First-principles data

CaPtO3 in Cmcm
functional: DFT (r2SCAN)
volume per atom: 11.5 Å³ per atom
experimental value: volume 11.40 Å³/atom (diffraction)

TiVW₆ in P4/mmm
functional: DFT-PBEsol
volume per atom: 15.2 Å³ per atom

Cs4BeBi2 in R-3m
functional: DFT (r2SCAN)
volume per atom: 53.1 Å³ per atom

AsIn₄NPSb in Cm, uniaxial [010] strain of -0.75%
functional: hybrid DFT (HSE06)
volume per atom: 25.2 Å³ per atom

CuW₅ in P4/mmm
functional: DFT (r2SCAN)
volume per atom: 15.2 Å³ per atom

NiOZr₃ in Cmcm, (010) plane strained biaxially by +0.75%
functional: DFT (r2SCAN)
volume per atom: 16.2 Å³ per atom

Ag₂Cl₆Hf in P-31m
functional: vdW-DF2
volume per atom: 27.6 Å³ per atom

Sc3Mn2Zn in P4/mmm
functional: DFT (LDA)
volume per atom: 15.7 Å³ per atom

Cu₂NiO₄Si in P2/m, uniaxial [001] strain of -1.6%
functional: DFT (r2SCAN)
volume per atom: 9.9 Å³ per atom

Ru2Cu in P63/mmc
functional: PET-OMAD-S (machine-learned potential)
volume per atom: 13.0 Å³ per atom

AlIr₂Zn in P4/mmm
functional: hybrid DFT (HSE06)
volume per atom: 13.4 Å³ per atom

Be₂Cd₂Se₃Te in Pm
functional: DFT-PBEsol
volume per atom: 23.5 Å³ per atom

Al₂GaInSb₄ in Amm2
functional: DFT (r2SCAN)
volume per atom: 30.7 Å³ per atom

AgCaCuSi₂ in F222
functional: DFT-PBEsol
volume per atom: 17.2 Å³ per atom

Pd₃PtSr₂ in R-3m
functional: r²SCAN+SOC
volume per atom: 20.1 Å³ per atom

Sb₄Sn₃Y in Pm-3m
functional: DFT (LDA)
volume per atom: 28.1 Å³ per atom

In2TiCl6 in C2/m
functional: rVV10
volume per atom: 26.8 Å³ per atom

Au₆Sb₃SeTe₂ in Cm
functional: DFT (r2SCAN)
volume per atom: 23.4 Å³ per atom

Po₂SSeZn₄ in I-4, uniaxial [110] strain of +1%
functional: DFT (r2SCAN)
volume per atom: 26.0 Å³ per atom

Mo₂NiRu in P4/mmm
functional: DFT (r2SCAN)
volume per atom: 13.7 Å³ per atom

SnSe₂ (stannic selenide) in R-3m, under an applied pressure of 1.5 GPa
functional: r²SCAN+rVV10
volume per atom: 25.5 Å³ per atom
experimental value: SnSe2 (P-3m1) at ambient pressure: volume 25.73 Å³/atom (diffraction)

AlGaIn₂P₄ in Pm, uniaxial [010] strain of -3%
functional: SCAN+rVV10
volume per atom: 22.3 Å³ per atom

B₇N₅P₂ in I-4m2, under an applied pressure of 20 GPa
functional: GFN1-xTB (tight binding)
volume per atom: 7.1 Å³ per atom

YGe2 in P6/mmm
functional: hybrid DFT (HSE06)
volume per atom: 21.5 Å³ per atom